Computed values

DFT (PBEsol) run on Ta2LiNaO6 (space group R3) finished: volume per atom = 11.3 Å3/atom
r²SCAN+D3(BJ) run on In2SeS (space group P-6m2), -2% biaxial strain in the (0001) plane finished: volume per atom = 27.3 Å3/atom
DFT-LDA run on Cu3Ni (space group R-3m), biaxially strained by +1% in the (0001) plane finished: volume per atom = 10.7 Å3/atom
DFT (PBEsol) run on cobalt pentlandite (Co9S8), biaxially strained by -1.5% in the (110) plane finished: volume per atom = 13.0 Å3/atom [expt.: unstrained Co9S8 (Fm-3m): volume = 14.39 Å³/atom (diffraction)]
rigid-ion Morse (force field) run on TiZrO4 (space group I-4m2), +1% uniaxial strain parallel to [110] finished: volume per atom = 12.9 Å3/atom
DFT (PBE) run on Mn2AlSb (space group P21), +0.8% biaxial strain in the (100) plane finished: volume per atom = 15.4 Å3/atom
DFT (PBE) run on ZnAuNiPt (space group F-43m) finished: volume per atom = 14.5 Å3/atom
DFT (PBEsol) run on Nb3NaK2O9 (space group P3m1) finished: volume per atom = 12.7 Å3/atom
r2SCAN meta-GGA run on face-centered cubic Y finished: volume per atom = 33.2 Å3/atom [expt.: Y (P63/mmc): volume = 33.79 Å³/atom (diffraction)]
GFN1-xTB (tight binding) run on CoNi2Si6 (space group P-3m1), +1.5% biaxial strain in the (0001) plane finished: volume per atom = 14.7 Å3/atom
SevenNet-l3i5 (machine-learned potential) run on Hg2PF (space group R3m) finished: volume per atom = 24.8 Å3/atom
r2SCAN meta-GGA run on SbGaS2Te (space group Imm2) finished: volume per atom = 31.0 Å3/atom
PET-MAD-S 1.6+D3(BJ) (machine-learned potential) run on 4H-SiC (space group P63mc), biaxially strained by -1% in the (10-10) plane finished: volume per atom = 10.1 Å3/atom [expt.: unstrained SiC (R3m): volume = 10.36 Å³/atom (diffraction)]
rVV10 run on MgSn2Cd3O6 (space group P4mm), pressurized to 6 GPa finished: volume per atom = 14.6 Å3/atom
DFT (PBEsol) run on CdCuO2 (space group P3m1) finished: volume per atom = 13.4 Å3/atom
DFT (PBE) run on Ag3LiCl4 (space group P-43m), biaxially strained by -2% in the (001) plane finished: volume per atom = 25.7 Å3/atom
DFT (PBE) run on ZnSiN2 (space group R3m), +0.8% biaxial strain in the (0001) plane finished: volume per atom = 10.9 Å3/atom
DFT (PBE) run on Cu2ZnSnS4 (space group I-4) finished: volume per atom = 20.5 Å3/atom [expt.: volume = 20.02 Å³/atom (293 K, diffraction)]
DFT-LDA run on Ba2ZrS4 (space group I4/mmm), +1% biaxial strain in the (001) plane finished: volume per atom = 26.9 Å3/atom
DFT (PBEsol) run on HfZrSr2O6 (space group P4mm) finished: volume per atom = 14.0 Å3/atom
DFT-LDA run on D022 Al3Ti finished: volume per atom = 15.0 Å3/atom
DFT-LDA run on Pb2SSe (space group Pmmn), at 1.5 GPa finished: volume per atom = 25.2 Å3/atom
DFT (PBE) run on Zn3S2Te (space group I-4m2) finished: volume per atom = 23.0 Å3/atom
DFT (PBEsol) run on ReTcB4 (space group C2/m), -1.5% biaxial strain in the (001) plane finished: volume per atom = 8.7 Å3/atom
PET-OMat-S (machine-learned potential) run on RuMo2 (space group Fm-3m), pressurized to 3 GPa finished: volume per atom = 17.6 Å3/atom
PET-OMat-S (machine-learned potential) run on Ge (space group Ia-3), -1.5% biaxial strain in the (110) plane finished: volume per atom = 21.4 Å3/atom [expt.: unstrained Ge (Fd-3m): volume = 22.63 Å³/atom (298 K, diffraction)]
rev-vdW-DF2 run on Hf2VTaSi4 (space group Pmmm) finished: volume per atom = 16.0 Å3/atom
DFT (PBE) run on AlGaAs2 (space group P-4m2), -1.6% biaxial strain in the (001) plane finished: volume per atom = 23.4 Å3/atom
GFN1-xTB (tight binding) run on SiC3 (space group Imm2) finished: volume per atom = 8.4 Å3/atom
PBE+D3(BJ) run on beta-InSe, biaxially strained by -3% in the (0001) plane finished: volume per atom = 28.3 Å3/atom
DFT (PBE) run on orthorhombic perovskite SnCdO3 finished: volume per atom = 12.7 Å3/atom
r2SCAN meta-GGA run on TaScO4 (space group I-4m2) finished: volume per atom = 13.2 Å3/atom